DFT results

ordered Cd0.875Zn0.125Se (space group P3m1), applied [11-20]–[0001] shear of +3.6%
functional: r2SCAN
directionally averaged hole effective mass (harmonic mean): 0.318 m₀
strain energy per atom: 1.536 meV atom⁻¹
shearing stress: 0.482 GPa

alpha-germanium telluride (space group R3m)
functional: SCAN
computed band gap E_g: 0.44 eV
experiment: band gap 0.6 eV (distorted rock salt)

Ga6Te3Se2S, sheet
functional: HSE06@PBE
computed direct gap E_g,dir: 2.150 eV

Al3BiAsSb (space group P3m1)
functional: PET-OMat-S (machine-learned potential)
ΔH_f: -0.13 eV/atom

hexagonal diamond silicon
functional: HSE06@PBE
computed direct gap E_g,dir: 1.629 eV
experiment: Si (Fd-3m): smallest direct gap 3.5 eV (approximate value)

AgZrS2 (space group R3m), lattice fixed to that of LiZrS2
functional: PET-OMat-S (machine-learned potential)
lowest optical phonon frequency at Γ (imaginary shown as negative): 67.34 1/cm

PdPtTe2 (space group P-3m1)
functional: PET-OMat-S (machine-learned potential)
lowest optical phonon frequency at Γ (imaginary shown as negative): 51.03 1/cm

m-zirconia
functional: PBE
remark: doubtful
average volume per atom: 12.0 A^3/atom
experiment: volume 11.88 Å³/atom (diffraction)

GeSi5N8 (space group Pm)
functional: vdW-DF-C09
directionally averaged hole effective mass (harmonic mean): 1.030 m₀

GeSnSTe (space group P4/mmm), pressure: 2 GPa
functional: rev-vdW-DF2
average volume per atom: 25.0 A^3/atom

La2CoTiO6 (space group Fm-3m)
functional: PBEsol
ΔH_f: -2.91 eV/atom

ordered Ge0.875Si0.125 (space group C2/m), (001) plane strained biaxially by -0.5%
functional: PET-OMAD-S (machine-learned potential)
average volume per atom: 22.2 A^3/atom

PbHgSe2 (space group P3m1)
functional: r2SCAN+rVV10
average volume per atom: 33.5 A^3/atom

LaRu3Pb2 (space group P6/mmm)
functional: r2SCAN
total magnetic moment per atom: 0.32 Bohr magnetons per atom

MoTiTe4 (space group P4/mmm), -0.75% biaxial strain in the (001) plane
functional: HSE06
computed band gap E_g: 0.00 eV

tin monoxide (space group Pmn21), (010) plane strained biaxially by -3%
functional: r2SCAN+rVV10
lattice parameter along the a axis: 3.204 angstrom
b-axis lattice constant: 5.821 angstrom
c-axis lattice parameter: 3.880 angstrom
mass density: 6.182 g cm⁻³
average nearest-neighbor distance ⟨d_NN⟩: 2.119 angstrom
minimum distance from Sn to its nearest neighbors: 2.119 angstrom
experiment: unstrained SnO (tetragonal, P4/nmm): density 6.446 g/cm³ (273 K)